Computed values

Formula & Space group & Case & Theory & Result & observed \\
\hline
cubic ThAu$_{2}$Cd & #225 & - & DFT-r2SCAN & K$_{0}$ 110 GPa & - \\
monoclinic Ba$_{2}$CoO$_{4}$ & #14 & - & r2SCAN+U & net spin moment 0.00 μB per atom & - \\
orthorhombic Ti$_{3}$V$_{2}$Mn$_{3}$ & #71 & - & DFT-r2SCAN & formation energy per atom -0.10 eV/atom & - \\
tetragonal CaB$_{4}$ (calcium tetraboride) & #127 & (001)-oriented surface & DFT-r2SCAN & surface energy per unit area 2.31 J m⁻² & - \\
Mg2V8O15 & C2/c & - & DFT-r2SCAN & formation energy per atom -2.71 eV/atom & - \\
CuMn2B2 & Cmmm, No. 65 & - & DFT-r2SCAN & formation energy per atom -0.26 eV/atom & - \\
LaBi5O9 & Cm & - & DFT-HSE06 & calculated bandgap 2.13 eV & - \\
PbBi4Te7 & P-3m1 & (0001) surface & r2SCAN+rVV10 & surface energy per unit area 0.16 J m⁻² & - \\
monoclinic Na$_{2}$Al$_{2}$TeS$_{3}$ & #5 & - & the RPA on the volume (on PBEsol's orbitals) & V$_{RPA}$ 24.76 Å^3/atom & - \\
orthorhombic ZrSn$_{2}$Se$_{4}$ & #55 & - & DFT-HSE06 & calculated smallest valence-to-conduction band separation at the same k-point 1.06 eV; calculated energy gap including spin-orbit interaction 0.99 eV & - \\
orthorhombic Fe$_{2}$CuGe$_{2}$ & #51 & compare: mixture & RPBE & DFT-RPBE band gap energy E$_{g}$ 0.00 eV & band gap 0 eV (a metal, no gap) \\
monoclinic HfPS & #12 & - & DFT-HSE06 & net spin moment 0.00 μB per atom & - \\